DFT results

V2Ti3Si4 in No. 14 was studied in r2SCAN, where its density of states within about 0.4 eV of the Fermi energy equals 0.470 states/eV per atom.

Within PET-OMat-S (machine-learned potential), Ta2CoNiSi2 in R-3m is found to have a single-crystal elastic constant C44 of 75.03 GPa, a Poisson's ratio from the Hill-averaged bulk and shear moduli of 0.331, a longitudinal sound velocity vl (polycrystalline) of 5.092 km s⁻¹, a polycrystalline transverse sound velocity of 2.561 km s⁻¹ and a Debye temperature from elastic constants of 343.6 K.

Within PBEsol, Ti3CoPd2Ge3 in No. 38 (+0.5% biaxial strain in the (001) plane) is found to have a mean atomic volume of 14.7 Å3/atom.

zinc indium selenide in No. 160 (+3% biaxial strain in the (0001) plane) was studied in revPBE0, where its calculated band gap Eg equals 1.33 eV. Experimentally, unstrained ZnIn2Se4 (defect chalcopyrite, I-4) has a band gap of 1.82 eV (photoelectric).

Within PBEsol+DMFT, Fe2Pt2PdNi2 in No. 12 (+1% uniaxial strain along [001], other dimensions held) is found to have a calculated band gap Eg of 0.00 eV.

Within r2SCAN, PdSn3 in No. 64 (+2% biaxial strain in the (100) plane) is found to have a mean atomic volume of 23.6 Å3/atom. In the lab, unstrained PdSn3 (Cmce) shows a volume of 22.45 Å³/atom (diffraction).

Within r2SCAN, LaAu4Al3 in P4/mmm (on the lattice of LaAu4Ga3) is found to have a bulk modulus K of 100 GPa.

Within PBEsol, Y3Ni2MnAl3 in No. 189 (-2.25% biaxial strain in the (0001) plane) is found to have a lattice constant a of 6.762 Å, a unit-cell parameter c of 4.041 Å, a volumetric mass density of 5.396 g cm⁻³, an average nearest-neighbor distance ⟨dNN⟩ of 2.684 Å, a shortest Mn–neighbor distance in the first coordination shell of 2.599 Å and a longest Mn–neighbour distance in the first coordination sphere of 2.840 Å.

La3Pd4Ga4 in Immm was studied in PBEsol, where its min. optical phonon freq. at Γ (imag. as negative) equals 36.67 cm^-1.

Ga2B2P3Sb in No. 160 (+4.5% biaxial strain in the (0001) plane) was studied in TASK, where its CBM effective mass equals 0.17 mₑ.

BF2 in P21/c (at 0.5 GPa) was studied in HSE06+BSE, where its exciton binding energy (lowest direct state) equals 3.441 eV, its energy of the first bright exciton equals 3.385 eV and its BSE refractive index at 589 nm equals 1.494.

ordered Zr0.5Ti0.5PdSi in No. 115 was studied in PBEsol, where its bulk modulus K equals 155 GPa.